Formula; Symmetry; System; Method; Remark; Result; lab value
reaction RuCl(CO)3(g) → Ru(CO)3(g) + Cl(g); -; -; r²SCAN-D4//ωB97X-D3(BJ); not checked against measurements; ΔE_diss(0 K) 3.49 eV; -
the gas-phase dissociative ionization e⁻ + CH3OO → OCH3 + O⁺ + 2 e⁻; -; parent molecule: methylperoxyl radical; PBE0-D3(BJ)//ωB97X-D3(BJ); not checked against measurements; reaction threshold energy from thermochemistry at 0 K 16.43 eV; -
α-cristobalite SiO2(101) with 4.9 single Si-OH groups per nm²; -; "reaction O-SiMe3* + H2O → O-H* + SiMe3(OH) (inhibitor's displacement; following O-H* + SiMe3(NMe2) → O-SiMe3* + HNMe2; the grafted Si is bonded to one O of the surface), in-plane supercell area 1.63 nm²"; transition-state theory on r²SCAN+rVV10; not checked against measurements; "log10 of the reaction rate per free site in s⁻¹ from the gas at 1 Torr and 100 °C -12.8; log10 of the reaction rate per free site in s⁻¹ from the gas at 1 Torr and 200 °C -9.9; log10 of the reaction rate per free site in s⁻¹ from the gas at 1 Torr and 300 °C -7.9; log10 of the reaction rate per free site in s⁻¹ from the gas at 1 Torr and 400 °C -6.6; log10(k/s⁻¹) from the adsorbed state at 100 °C -10.3; log10(k/s⁻¹) from the adsorbed state at 200 °C -5.6"; -
amorphous form of InGaZnO4; -; "Zn atom (bonded to 4 O; 3.67 Å from the defect) at interstitial H (charge -1; as a hydroxyl; nearest metals Ga at 2.7 Å, In at 2.8 Å, In at 2.8 Å, Zn at 2.9 Å and In at 2.9 Å)"; r²SCAN; "such values missed their lab check; a learned potential made the glass; it may ionize in a larger cell; metals trap two of the electrons, and in HSE06 such forms are almost never as stable as charge +1"; "zinc-67 quadrupolar coupling C_Q 19.9 MHz; asymmetry parameter of the nuclear quadrupole interaction 0.81"; -
gaseous TaCl2(NH2); -; name: amidodichlorotantalum; ωB97X-D3(BJ); a ground state's spin is unsure; "Hirshfeld charge on Ta 0.41 e; Hirshfeld (stockholder) charge of each Cl atom -0.17 e; Hirshfeld fragment charge of the amide (NH2) ligand -0.07 e"; -
CHC* on Si-terminated tetragonal MoSi2(112); -; slab cell with a surface area of 1.24 nm²; rev-vdW-DF2; the surface itself rearranges; "work function Φ at 0.8 nm⁻² 4.55 eV; average Bader charge per adsorbate at a coverage of 0.8 nm⁻² -2.28 e; work function Φ at 2.4 nm⁻² 4.55 eV; average Bader charge per adsorbate at a coverage of 2.4 nm⁻² -2.31 e; work function Φ at 4.8 nm⁻² 4.52 eV; average Bader charge per adsorbate at a coverage of 4.8 nm⁻² -2.29 e"; -
amorphous In-Ga-Zn oxide (In:Ga:Zn = 10:1:1); -; "O atom (neighbours Zn at 1.99 Å (which has 4 O), Zn at 2.07 Å (5 O), In at 2.13 Å (4 O), In at 2.16 Å (4 O); 2.43 Å from the defect) at an O vacancy (charge 0; the missing O was bonded to 4 In; nearest metals In at 2.0 Å, In at 2.0 Å, In at 2.5 Å, In at 3.0 Å and Zn at 3.4 Å)"; r²SCAN ΔSCF; "not checked against measurements; a learned potential made the glass; it may ionize in a larger cell"; O 1s chemical shift in binding energy, referenced to the average of all O sites in the defect-free film 0.29 eV; -
adsorbate-free Mo(110); -; "surface Mo atom (bonded to 10 Mo, and to F of the adsorbate; level with the adsorbate-free surface's top heavy atom; one of 7 alike) beside reacted SF6 (split into S (on Mo) and 6 × F (on Mo)), surface coverage 0.89 nm⁻²"; RPBE ΔSCF on r²SCAN+rVV10 geometries; "its lab check passed, but had no case like this; other products may be lower"; "Mo 3d5/2 XPS peak position on a Fermi-referenced binding-energy scale calibrated with one measured line 227.85 eV; Mo 3d5/2 CLS relative to the substrate component -0.05 eV"; -
asymmetric 52.2° grain boundary (5 -11 3)/(-5 -9 7) (Σ31) in fcc Cu; -; -; r²SCAN; not checked against measurements; GB energy 0.79 J/m^2; -
dissociation of adsorbed CH2CHCH into adsorbed CH2CHC and H on Ru(0001); -; -; RPBE//rev-vdW-DF2; not checked against measurements; reaction energy at infinite separation of the adsorbed species -0.34 eV; -
pristine Rh(111) surface; -; "reaction Br* + H* → HBr (ligand's removal by adsorbed hydrogen; following HBr → Br* + H*), in-plane supercell area 0.99 nm²"; rev-vdW-DF2//r²SCAN+rVV10; "not checked against measurements; its electronic state is in doubt; r2SCAN+rVV10's magnetism here may be an artefact"; reaction energy ΔE_r to the isolated products 2.22 eV; -
Al-terminated RuAl(100) surface with one Al atom at 2.8 Å depth replaced by Pt; -; -; rev-vdW-DF2; this method missed its lab check on pure metals; "E_f(Pt_Al) with respect to solid Pt and Al 1.63 eV; segregation energy ΔE_seg referenced to a like site 5.8 Å beneath the surface (negative values favour this site) -0.21 eV"; -
β-Si3N4(0001) with 6.0 OH and 6.0 NH per nm²; -; reaction O-H* + HfCp(OMe)3 → O-Hf(OMe)3* + CpH (HfCp(OMe)3 = (cyclopentadienyl)trimethoxohafnium), 1.50 nm² cell, gas at 10 Pa; transition-state theory on rev-vdW-DF2//r²SCAN+rVV10; "this method missed its lab check on sticking probabilities; a higher saddle may lie on the way; the slab has a lower form; with estimated vibrations"; log10 of the surface reaction rate constant relative to the adsorbed state, k in s⁻¹, T = 250 °C 3.6; -
As-doped Si3Ge (P-4m2, 1.56% of Ge sites substituted, 1.9×10²⁰ cm⁻³); -; ordered alloy, neutral dopants in a periodic supercell, undoped r2SCAN lattice parameters, without SOC; LAK on r²SCAN geometries; the same calculation in HSE06 missed its lab check; "free-carrier optical mass for light polarised along c (rigid-band host, equal electron concentration) 0.315 m₀; optical effective mass normal to c of the undoped host at the same electron density in the rigid-band approximation 0.557 m₀"; -
oxygen vacancy in 1:3:2 amorphous In-Ga-Zn oxide (In:Ga:Zn cation ratio); -; 168-atom model no. 8, E_F = E_CBM, chemical potential from ½O2; HSE; "a learned potential made the glass; not checked against measurements"; "formation energy of the most favorable site in the +2 charge state 2.72 eV; formation energy of the most favorable site in the 0 charge state 2.86 eV"; -
I loss from SiCl3I* to give SiCl3* and I* on the Si-terminated (210) facet of HfSi (axis convention b < c < a); -; -; rev-vdW-DF2; "this method missed its lab check; an adsorbate has partly split; the barrier may be too low, as DFT didn't follow the whole path; it probably has a faster way to split"; activation energy from the adsorbed reactant 0.14 eV; -
reaction SiCH3* + H* → CH4* + Si* on Si-terminated C54-TiSi2(111); -; -; optB88-vdW//rev-vdW-DF2; "not checked against measurements; the surface itself rearranges"; reaction energy at infinite separation of the adsorbed species 0.08 eV; -
LaMgGa; P-62m; -; r²SCAN; -; "cell parameter a 7.589 Å; c 4.624 Å"; a = 7.602, c = 4.596 Å
HfB12; Fm-3m; relaxed using the r2SCAN functional; LAK + Boltzmann transport with a constant relaxation time; the same calculation in r2SCAN missed its lab check on Hall coefficients for a constant mean free path; ordinary low-field Hall coefficient R_H at 295 K (negative for electrons) -2.42 ×10⁻¹⁰ m³/C; -
dissociation of adsorbed CH2NH2 into adsorbed CHNH2 and an adsorbed H atom on Si-terminated PtSi(011) (axes b < a < c); -; -; rev-vdW-DF2; -; "carbon-hydrogen distance in the activated complex (bond being broken) 1.78 Å; imaginary frequency of the transition state (magnitude, rigid slab) 589 cm⁻¹; net Bader charge of the adsorbate at the transition state -0.38 e; E_ZPE(TS) − E_ZPE(IS) -0.20 eV"; -
rutile TiO2 with 1 Ti replaced by Ca and 2 by Ta in a supercell of 16 formula units; -; lowest in energy of the arrangements tried, relaxed to σ_ij = 0, P1 space group, indexed on the ideal rutile cell with a ≤ b; r²SCAN+rVV10; "this method missed its lab check; the rutile cell can't hold a distortion that may lower it; functionals disagree on how polar it is; the cell is polar, so this may be a frozen ferroelectric's response; undoped rutile TiO2 comes out much too soft"; "soft-mode frequency along the a axis 131 cm⁻¹; frequency of the soft mode polarized along b 131 cm⁻¹; c-axis soft-mode frequency 70 cm⁻¹; soft-mode share of the a-axis lattice permittivity 0.23; Δε_soft/ε_ion along b 0.13; relative contribution of the soft mode to the lattice dielectric constant along c 0.10"; -
clean TiN(100); -; reaction MoO2Cl2 → MoO2Cl* + Cl*, in-plane cell area 1.16 nm²; optB88-vdW//r²SCAN+rVV10; r2SCAN+rVV10 missed its lab check on barriers; "transition-state energy relative to the adsorbed state 0.88 eV; E_TS − E(separated reactants) -3.48 eV"; -
an adlayer of NH2 on Ni/Si-terminated NiSi(010) (axes b < a < c); -; 1.16 nm² cell; rev-vdW-DF2; the surface itself rearranges; "work function Φ at 12.1 nm⁻² 2.58 eV; average Bader charge per adsorbate at a coverage of 12.1 nm⁻² -0.73 e"; -
monoclinic ZrO2; P21/c; Rh on Zr's site, net spin 1 μB at charge -4 and 0 μB at charge -5, in a metastable form at charge -4; HISS; "one charge is never the lowest (negative U); it has rearranged away from the named sites; this method missed its lab check"; "(5-/4-) level relative to the valence band maximum 5.33 eV; (5-/4-) level's depth below the conduction band minimum 0.81 eV"; -